Experiment gives AgAlTe2 (I-42d) a volume of 29.31 Å³/atom (diffraction).
Q: What does HSE give for AgAlTe2 (P-4m2)?
A: The volume is 30.7 Å³ per atom.

Q: What does GGA-PBEsol give for Al at the Mg position (AlMg) (next to 3 In, 3 Ir, 4 Mg and 1 Ni) in Mg4IrNiIn2 (P-6m2) (6.25% Al doping)?
A: The density of electronic states g(E) within roughly 0.4 eV on either side of the Fermi level is 0.449 states/eV per atom.

Q: What does HSE give for TaMo2BC (Pmc2_1) (remark: doubtful: it includes the strain energy of another functional's geometry)?
A: The energy relative to the composition-weighted average of TaMo2B2 and TaMo2C2 in their P4/mbm forms is 54.89 meV atom⁻¹.

As measured, SO3 (P21/c) has a = 6.2, b = 4.06, c = 9.31 Å (X-ray diffraction, on the paper's own axes).
Q: What does r2SCAN+rVV10 give for SO3 (P2_1/c) (remark: doubtful: two programs disagree under rev-vdW-DF2)?
A: The lattice parameter along the a axis is 6.014 Å and the c-axis lattice parameter is 8.730 Å.

Task: estimate the BEEF-vdW result for La8PtAs3Te4 (R-3m).
Answer: density of electronic states g(E) within roughly 0.4 eV on either side of the Fermi level 0.688 states/eV per atom

Task: estimate the GGA-PBEsol result for the (110) surface of Ni2AgCu5 (Pmm2) (10.4 Å film).
Answer: surface energy σ 1.63 J/m^2

Task: estimate the N12 result for a Hf3In4(110) slab (P4/mbm) (14.3 Å thick film).
Answer: vacuum work function 3.80 eV

Q: What does r²SCAN give for the (010) surface of CoCrP2 (Pmc21) (11.5 Å film)?
A: The surface energy σ is 2.32 J/m^2.

Task: estimate the GGA-PBEsol result for a (100) film of RhNi3 (about 8 Å thick ({0001} on the underlying hexagonal axes)).
Answer: calculated Eg 0.00 eV

Q: What does OFR2 give for Ca at the Hf position (CaHf) (15-fold site) in Hf5Si3 (P6_3/mcm) (1/20 substitution)?
A: The density of electronic states g(E) within roughly 0.4 eV on either side of the Fermi level is 0.479 states/eV per atom.

Task: estimate the r²SCAN result for YMoW3Cu3O12 (R-3).
Answer: density 8.488 g/cc, mean distance to the closest neighbouring atom 2.010 Å, lattice parameter along the a axis 10.62 Å, c-axis lattice parameter 6.720 Å, mean nearest-neighbour (NN) distance of tungsten for a coordination number of 6 1.971 Å and mean nearest-neighbour (NN) distance of molybdenum for a coordination number of 6 2.066 Å

Task: estimate the GGA-PBEsol result for Al at the Ga position (AlGa) (site 2 of 2) in Sc5Ga3 (C2/m) (1/12 substitution).
Answer: substitution energy 0.66 eV